Calculated properties

Crystal; Symmetry; Case; Functional; Remark; Result; observed
TiBiMn2O6; R3; -; SevenNet-0 (machine-learned potential); -; atomic volume 12.3 A^3/atom; -
La₂NiZnO₆; R3̄; [0001] axis strained by +3%, remaining dimensions unchanged; DFT-LDA; -; computed smallest direct gap 0.918 eV; -
GeSi3O8; P-4; +0.8% biaxial strain in the (001) plane; GGA-PBEsol; -; atomic volume 15.5 A^3/atom; -
Sc2SnHfO6; R-3; at 3 GPa; r2SCAN meta-GGA; -; hole effective mass (harmonic mean over directions) 1.592 m_0; -
antimony; Fm3̄m; -; LDA+SOC; -; "density of states within about 0.2 eV of the Fermi energy 0.708 states/eV per atom; Fermi-surface average of vF 13.02 10⁵ m/s"; -
Sr2Sn2As3Cl3; Cm; -; GGA-PBE; -; atomic volume 29.3 A^3/atom; -
zinc-blende ZnS; F-43m; -; Stillinger-Weber (force field); without LO-TO splitting; ω_max(Γ) 473 1/cm; highest zone-centre phonon 277 cm⁻¹ (Raman scattering at room temperature)
gallium phosphide; F4̄3m; at the lattice parameters of GaAs; GGA-PBEsol; -; computed smallest direct gap 0.517 eV; unstrained GaP (F-43m): smallest direct gap 2.78 eV (E0 end point of the alloy series)
HfTi₂VO₈; Cm; -; LDA+U; -; largest single-site spin moment (m_max) 1.005 Bohr magnetons; -
NaCl-type lithium iodide; -; -; GGA-PBEsol; without LO-TO splitting; ω_max(Γ) 161 1/cm; LiI (Fm-3m): highest zone-centre phonon 144 cm⁻¹ (film, far-infrared transmission)
BAl2P2As; Imm2; -; PET-OMAD-S (machine-learned potential); -; "arithmetic mean of the Voigt and Reuss shear moduli 53.84 GPa; Young's modulus (Voigt–Reuss–Hill average) 135.7 GPa; νH 0.260; theoretical Vickers hardness (Hv, empirical model) 8.130 GPa; longitudinal sound velocity vl (polycrystalline) 7.308 km/s; polycrystalline transverse sound velocity 4.159 km/s"; -
ordered InP₀.₅As₀.₅; P4̄m2; applied [001]–[100] shear of +2.25%; r2SCAN meta-GGA; -; computed smallest direct gap 0.460 eV; -
ordered In₀.₅Ga₀.₅Sb; P3m1; uniaxial strain ε = -3% along [11̄00]; GGA-PBE; -; min. optical phonon freq. at Γ (imag. as negative) 31.14 1/cm; -
Pd; Fm-3m; -; DFT-LDA; -; incompressibility 228 GPa; bulk modulus 189 GPa (fcc)
galena (PbS); Fm-3m; -; PET-OMat-S (machine-learned potential); without LO-TO splitting; ω_max(Γ) 41 1/cm; highest zone-centre phonon 65.04 cm⁻¹ (300 K, zone-centre TO phonon)
La₂LuTaO₇; Cmmm; -; SevenNet-0+D3(BJ) (machine-learned potential); -; formation energy per atom -3.40 eV per atom; -
NbWS₄; Cm; (100) plane strained biaxially by +2%; r²SCAN+D3(BJ); -; "lattice parameter a 12.15 angstrom; b-axis length 3.319 angstrom; c-axis lattice parameter 5.768 angstrom; ρ_calc 5.859 g/cm³; mean nearest-neighbour distance 2.429 angstrom; shortest center-to-vertex distance in the S coordination polyhedron 2.416 angstrom"; -
SiGe; I-4m2; +1% uniaxial strain along [110]; r2SCAN meta-GGA; -; min. optical phonon freq. at Γ (imag. as negative) 91.14 1/cm; -
GaAlN2; P3m1; -; SevenNet-0 (machine-learned potential); -; atomic volume 11.2 A^3/atom; -
ZnSnSi₂O₇; C2; -; GGA-PBE; -; atomic volume 11.7 A^3/atom; -
Sc₂RuFeO₆; C2/m; -; HSE06 hybrid DFT; -; net magnetic moment μ 0.60 Bohr magnetons per atom; -
thorium oxyselenide; P4/nmm; -; GGA-PBEsol; -; atomic volume 18.6 A^3/atom; volume 18.88 Å³/atom (100 K, diffraction)
SnZnSSe; R3m; -; GGA-PBE; doubtful: it includes the strain energy of another functional's geometry; formation energy per atom -0.43 eV per atom; -
ordered Ge₀.₃₁₂₅Si₀.₆₈₇₅; Pm; (001) plane strained biaxially by -1%; GFN1-xTB (tight binding); doubtful: the gap is so narrow that the bands may be inverted; CBM effective mass 0.31 m_0; -